Computed values

PBE0-1/3 run on trigonal CsYCdCl6 (space group P312) finished: atomic volume = 35.7 Å3/atom
DFT-PBEsol run on rhombohedral NiB4 (space group R-3m), -2% biaxial strain parallel to (0001) finished: DOS near EF (about ±0.2 eV) = 0.165 states/eV per atom, elastic strain energy = 7.548 meV/atom, ⟨σ∥⟩ (tension positive) = -8.418 GPa
SCAN run on Y2AgGe (space group Amm2), on the lattice of Y2AgSi finished: DOS near EF (about ±0.2 eV) = 0.571 states/eV per atom, average Fermi velocity = 3.001 10⁵ m/s
hybrid DFT (HSE06) run on orthorhombic La2Co5NiCu4 (space group Cmmm) (remark: doubtful: it includes the strain energy of another functional's geometry) finished: mixing energy relative to LaNi3Cu2 and LaCo3Cu2 in the P6/mmm structure = -16.00 meV/atom
r²SCAN+D3(BJ)+SOC run on BaMg2AgZn (space group I4mm) finished: DOS near EF (about ±0.2 eV) = 0.660 states/eV per atom
r²SCAN+SOC run on orthorhombic LaScSe3 (space group Pnma) (remark: doubtful: it includes the strain energy of another functional's geometry) finished: ΔHf = -2.19 eV atom⁻¹
rev-vdW-DF2 run on trigonal Sn2Sc2Se5 (space group P-3m1) finished: computed band gap Eg = 0.00 eV
DFT-PBEsol run on Li2TlAsBr6 (space group R-3) finished: c13 = 8.54 GPa, c33 = 22.38 GPa, c44 = 6.94 GPa, Poisson's ratio (Voigt–Reuss–Hill average) = 0.266, polycrystalline P-wave velocity = 2.527 km s⁻¹, shear sound speed (polycrystalline) = 1.426 km s⁻¹
HSE06+D3 run on trigonal boron monoselenide (space group P-3m1) finished: computed band gap Eg = 2.91 eV
PBEsol+DMFT run on tetragonal V2Se (space group P4/nmm) finished: largest long-lived d-shell local moment in the paramagnetic state = 0.274 Bohr magnetons, largest instantaneous d-shell magnetic moment = 1.903 Bohr magnetons, quasiparticle mass enhancement factor m*/mb = 1.299
DFT (r2SCAN) run on ZnNi2Si2 (space group I4/mmm) finished: ρλ product along [001] = 7.875 10⁻¹⁶ Ω m²
hybrid DFT (HSE06) run on orthorhombic Ag2CdVS2Te2 (space group Fmm2) finished: highest spin magnetic moment among all atomic sites = 1.166 Bohr magnetons
HISS run on cubic NiAlSb (space group F-43m) finished: lowest optical phonon frequency at Γ (imaginary shown as negative) = 216.4 1/cm
rVV10 run on rhombohedral Bi2Te3 (space group R-3m), +3% uniaxial strain along [11-20], other dimensions held (remark: without LO-TO splitting) finished: maximum zone-center phonon frequency (no LO-TO splitting) = 128 1/cm [measured: unstrained Bi2Te3 (R-3m): highest zone-centre phonon 132.1 cm⁻¹ (Raman)]
DFT (r2SCAN) run on NaRhS2 (space group R-3m) finished: ΔHf = -0.95 eV atom⁻¹
DFT-PBEsol run on InGa2P3 (space group Pmm2) (remark: without LO-TO splitting) finished: maximum zone-center phonon frequency (no LO-TO splitting) = 372 1/cm
hybrid DFT (HSE06) run on tetragonal ZrGeSb (space group P4/nmm), +2% strain along the [001] axis, no transverse cell relaxation (remark: without LO-TO splitting) finished: maximum zone-center phonon frequency (no LO-TO splitting) = 206 1/cm
DFT (r2SCAN) run on tetragonal Y2PdAg (space group P4/mmm), -2% biaxial strain parallel to (110) finished: computed band gap Eg = 0.00 eV
hybrid DFT (HSE06) run on triclinic Cd2Zn4TeSSe4 (space group P1) finished: computed band gap Eg = 1.94 eV
DFT-PBEsol run on rhombohedral KCe2FeO6 (space group R-3) finished: B0 = 65 GPa
optB86b-vdW run on cubic FrRbTiCl6 (space group F-43m), same cell size and shape as FrCsTiCl6 finished: computed smallest direct gap = 2.213 eV
HSE03 run on monoclinic Cd3HgSe2STe (space group Cm) finished: shear sound speed (polycrystalline) = 1.628 km s⁻¹, elastic-constant Debye temperature TD = 175.9 K
DFT-PBEsol run on TaTiSi2 (space group Pmn21), on the lattice of ZrTiSi2 finished: electrical resistivity at 300 K = 36.3 uOhm cm
GW (G0W0 from HSE06) run on rhombohedral H4GeNCl3 (space group R3), at 2 gigapascals finished: computed band gap Eg = 2.59 eV